* Ag2HgSnSe2Te2 (Fmm2, orthorhombic): HISS+SOC volume 30.6 Å³ per atom
* wakefieldite (YVO4): OFR2 volume 13.2 Å³ per atom; vs experiment: volume = 13.28 Å³/atom (diffraction)